Hf5N8Zr3 (space group Cm, monoclinic) (-1% axial strain in the [010] direction) was studied in PBEsol, where its DOS within ~0.4 eV of EF equals 0.302 states/eV per atom and its tension-positive uniaxial stress equals -3.768 GPa.

CoSiW (space group Amm2, orthorhombic) (+1.6% [010] uniaxial strain, lateral dimensions fixed) was studied in PBE, where its DOS within ~0.4 eV of EF equals 0.616 states/eV per atom, its E_strain equals 4.031 meV/atom and its tension-positive uniaxial stress equals 6.532 GPa.

δ3-MoN ((0001) biaxial strain, ε = -1%) was studied in LDA, where its DOS within ~0.4 eV of EF equals 0.406 states/eV per atom, its E_strain equals 3.872 meV/atom and its average in-plane stress (tensile positive) equals -6.771 GPa.

HfN3Ti2 (space group C2/m, monoclinic) was studied in PBE+SOC, where its DOS within ~0.4 eV of EF equals 0.385 states/eV per atom and its ΔE vs. P2/m order equals -1.216 meV/atom.

C3Mo2Ta (space group P-6m2, hexagonal) (+1.6% axial strain in the [0001] direction) was studied in r2SCAN, where its DOS within ~0.4 eV of EF equals 0.383 states/eV per atom.

O4TiW (space group Pmmm, orthorhombic) ((100) biaxial strain, ε = +1.5%) was studied in PBEsol, where its DOS within ~0.4 eV of EF equals 0.429 states/eV per atom, its E_strain equals 6.032 meV/atom and its average in-plane stress (tensile positive) equals 6.135 GPa.

Within PBEsol, Cr7Mo6 (space group R-3m, rhombohedral) is found to have a DOS within ~0.4 eV of EF of 1.171 states/eV per atom.

Within r2SCAN, O8Ti3V (space group P-4m2, tetragonal) (remark: doubtful: the average over energy may be far from the value at the Fermi level itself, and can even change the other way) is found to have a DOS within ~0.4 eV of EF of 0.227 states/eV per atom and a spin polarization near EF of 98.85 %.

Nb2O8TiV (space group Cm, monoclinic) (+1.5% [001] uniaxial strain, lateral dimensions fixed) was studied in PBE, where its DOS within ~0.4 eV of EF equals 0.399 states/eV per atom, its spin polarization near EF equals 53.26 % and its maximum atom-resolved spin moment equals 1.717 μ_B.

HfO4W (space group Pc, monoclinic) (+3% axial strain in the [001] direction) was studied in PBE, where its DOS within ~0.4 eV of EF equals 0.355 states/eV per atom, its E_strain equals 7.301 meV/atom and its tension-positive uniaxial stress equals 7.251 GPa.

Mo3N6TaW2 (space group P3m1, trigonal) ((11-20) biaxial strain, ε = +0.75%) was studied in PBE, where its DOS within ~0.4 eV of EF equals 0.703 states/eV per atom, its E_strain equals 1.583 meV/atom and its average in-plane stress (tensile positive) equals 2.765 GPa.

Ge3Si3Ta10 (space group Fmm2, orthorhombic) was studied in LAK, where its DOS within ~0.4 eV of EF equals 0.439 states/eV per atom.

ZrNb3O8 (space group Cmmm) was studied in revPBE, where its DOS within ~0.4 eV of EF equals 0.524 states/eV per atom.

Pt5Pd3Si8 (space group Pm) was studied in LAK, where its DOS within ~0.4 eV of EF equals 0.233 states/eV per atom.

Within SCAN, Mo2O12ReW (space group I4mm, tetragonal) (-1.2% axial strain in the [001] direction) is found to have a DOS within ~0.4 eV of EF of 0.136 states/eV per atom.

Co3Mo4Ni5Sn4 (space group P-43m, cubic) was studied in PBEsol, where its DOS within ~0.4 eV of EF equals 1.281 states/eV per atom.

CaAgO2 (space group Cmme) was studied in r2SCAN+rVV10, where its DOS within ~0.4 eV of EF equals 0.207 states/eV per atom.

ZrIr6Ge3Si3 (space group P-6m2) was studied in PW91, where its DOS within ~0.4 eV of EF equals 0.272 states/eV per atom.

Within r2SCAN+D3(BJ)+SOC, C6NbSi3Ta2 (space group P3m1, trigonal) is found to have a DOS within ~0.4 eV of EF of 0.307 states/eV per atom.

Within PBEsol, CoO2Zn (space group P3m1, trigonal) (remark: doubtful) is found to have a DOS within ~0.4 eV of EF of 0.540 states/eV per atom and a spin polarization near EF of -76.96 %.

Within PBE, Ga3O4 (space group Fd-3m, cubic) is found to have a DOS within ~0.4 eV of EF of 0.204 states/eV per atom.

Nb2VN3 (space group P-6m2) was studied in rSCAN, where its DOS within ~0.4 eV of EF equals 0.165 states/eV per atom.

HfMoN2 (space group P-6, hexagonal) was studied in PBEsol, where its DOS within ~0.4 eV of EF equals 0.187 states/eV per atom.

GeSi7VW3 (space group I4mm, tetragonal) was studied in r2SCAN, where its DOS within ~0.4 eV of EF equals 0.242 states/eV per atom.

HfRe2 (space group P6_3/mmc, hexagonal) was studied in r2SCAN, where its DOS within ~0.4 eV of EF equals 0.779 states/eV per atom.

Within PBE+D3(BJ), Nb2Se3Te (space group P3m1, trigonal) is found to have a DOS within ~0.4 eV of EF of 0.633 states/eV per atom.

MoN2Ti (space group P-3m1, trigonal) (P-3m1 chemical order, 62% hetero-pairs) was studied in PBE, where its DOS within ~0.4 eV of EF equals 0.404 states/eV per atom and its ΔE vs. Cc order equals -1.126 meV/atom.

Within r2SCAN, SeTeZn2 (space group P2/m, monoclinic) (same cell size and shape as Mn2SeTe) (remark: doubtful) is found to have a DOS within ~0.4 eV of EF of 0.286 states/eV per atom.

Within PBE+D3(BJ), SnTe8TiZr2 (space group P2/m, monoclinic) (+1% axial strain in the [100] direction) is found to have a DOS within ~0.4 eV of EF of 0.429 states/eV per atom, an E_strain of 0.181 meV/atom and a tension-positive uniaxial stress of 0.428 GPa.

HfTiN2 (space group P3m1) was studied in PBE, where its DOS within ~0.4 eV of EF equals 0.347 states/eV per atom.

Sb2W (space group Pnnm, orthorhombic) was studied in LAK, where its DOS within ~0.4 eV of EF equals 0.633 states/eV per atom.

Within r2SCAN+rVV10, B2Cr (space group P6_3/mmc, hexagonal) is found to have a DOS within ~0.4 eV of EF of 0.355 states/eV per atom, a Voigt–Reuss–Hill shear modulus of 258.4 GPa, a Young's modulus (Voigt–Reuss–Hill average) of 602.5 GPa, an elastic stiffness c11 of 630.8 GPa, an elastic stiffness c12 of 127.8 GPa and an elastic stiffness c13 of 117.5 GPa. As measured, B2Cr (P6/mmm) has a shear modulus of 175 GPa (single crystal, 300 K, rectangular parallelepiped resonance) and a Young's modulus of 540 GPa.